First-principles data

Formula	Space group	System	Functional	Remark	Average volume per atom [Å^3/atom]	observed
Ti2WPt3 intermetallic	P3m1	at 3 gigapascals	MACE-MPA-0 (machine-learned potential)	-	16	-
magnesium copper iodide (MgCu2I4)	I-42m	-	HSE06 hybrid DFT	-	34	-
aluminum lutetium tantalum oxide (AlLu2TaO7)	Cmcm	-	MACE-MPA-0 (machine-learned potential)	-	12	-
AlGa4P2As3	Imm2	ε_biax = +2.4% in the (010) plane	GFN1-xTB (tight binding)	-	24	-
Mo3Co3Al2	R32	-	MACE-MPA-0 (machine-learned potential)	-	13	-
strontium cadmium palladium antimonide (Sr2CdPd4Sb3)	P-4m2	-	PET-OMat-S (machine-learned potential)	-	24	-
Ca3ScNSb2	Immm	-	r2SCAN meta-GGA	-	24	-
dhcp Al	-	ε_biax = +0.75% in the (0001) plane	DFT-LDA	-	16	unstrained Al (Fm-3m): volume = 16.41 Å³/atom (diffraction)
NiCo5Al4	P4/mmm	at 5 GPa	MACE-MPA-0 (machine-learned potential)	-	11	-
orthorhombic SiS2	Ibam	-	HSE06+D3	-	26	volume = 24.96 Å³/atom (diffraction)
Li3MgIr4Zn4 intermetallic	Cm	-	r2SCAN meta-GGA	-	14	-
NaAuS2	C2/m	-	r2SCAN meta-GGA	-	23	-
calcium gold antimonide (CaAu4Sb2)	R-3m	-	DFT (PBEsol)	-	22	-
HfV6P4	P-6m2	-	MACE-MPA-0 (machine-learned potential)	-	13	-
NbV2C2	R-3m	-	BEEF-vdW	-	11	-
Rh2Co intermetallic	C2/m	-	DFT (PBEsol)	-	13	-
C2HgN2O2	Cmce	at 1.5 gigapascals	rev-vdW-DF2	-	14	-
rubidium copper fluoride (RbCuF6)	R-3	-	DFT-LDA	-	12	-
NaLaSeSO8	P3m1	-	SevenNet-l3i5 (machine-learned potential)	-	16	-
TiPd3TeSe7	Cm	-	rev-vdW-DF2	-	21	-
HfMo2C2	R-3m	-	r2SCAN meta-GGA	-	12	-
YPt2Ni intermetallic	P4/mmm	-	PET-OMat-S (machine-learned potential)	-	17	-
C2Cl4N3P	Cmcm	at 1 gigapascals	rVV10	-	18	-
Mg3Al intermetallic	I4/mmm	-	r2SCAN meta-GGA	-	21	-
ZrMnZn3Hg intermetallic	R3m	+2.4% uniaxial strain parallel to [0001]	r2SCAN meta-GGA	doubtful	17	-
Sn6Ge2TeSe7	I4/mmm	-	DFT (PBEsol)	-	26	-
indium gallium arsenide (In2GaAs3)	C2/m	ε_biax = -1% in the (001) plane	DFT (PBEsol)	-	21	-
CdPb2S2Se	Immm	-	HSE06 hybrid DFT	-	25	-
calcium silver copper fluoride (CaAg2CuF8)	I-4	-	SevenNet-l3i5 (machine-learned potential)	-	14	-
cadmium titanium oxide (Cd6TiO8)	Fm-3m	at 6 gigapascals	r2SCAN meta-GGA	-	13	-
Ca2Pd2InSn3 intermetallic	Cm	-	DFT (PBEsol)	-	22	-
CsBiH	C2/m	-	DFT (PBEsol)	-	34	-